According to r2SCAN meta-GGA, orthorhombic uranium iron germanide U3Fe2Ge7 (space group Cmmm) has a net magnetization of 0.38 μB/atom. As measured, it has a net moment of 0.275 μB/atom (at 2 K, by magnetisation measurements, on a single crystal).
At the r²SCAN+U level, monoclinic barium silver copper fluoride BaAg2CuF6 (space group P21/c) shows a net magnetization of 0.10 μB/atom.
At the r2SCAN meta-GGA level, LiAc2PdO6 (space group P21/c) shows a net magnetization of 0.10 μB/atom.
According to r2SCAN meta-GGA, orthorhombic V-Cr compound V13Cr3 (space group Amm2) has a net magnetization of 0.00 μB/atom.
At the r²SCAN+U+rVV10 level, monoclinic rubidium thallium manganese bromide RbTlMn2Br6 (space group C2/c) shows a net magnetization of 0.00 μB/atom.
At the r²SCAN+rVV10 level, EuI2 (space group Pbca) shows a net magnetization of 2.33 μB/atom.
According to r2SCAN meta-GGA, tetragonal Fe-Al compound Fe8Al (space group I4/mmm) has a net magnetization of 2.29 μB/atom.
At the r2SCAN meta-GGA level, orthorhombic potassium copper neptunium sulfide KCuNpS3 (space group Cmcm) shows a net magnetization of 0.50 μB/atom.
At the r2SCAN meta-GGA level, monoclinic gallium chromium sulfide GaCr5S8 (space group Cm) shows a net magnetization of 0.21 μB/atom.
According to r²SCAN+U, monoclinic rubidium silver plutonium chloride Rb3Ag2PuCl9 (space group C2/m) has a net magnetization of 0.27 μB/atom.
At the r2SCAN meta-GGA level, monoclinic La-Co-Ga compound La3CoGa3 (space group C2/m) shows a net magnetization of 0.00 μB/atom.
At the r2SCAN meta-GGA level, triclinic BaCu2(PO4)2 (space group P-1) shows a net magnetization of 0.00 μB/atom.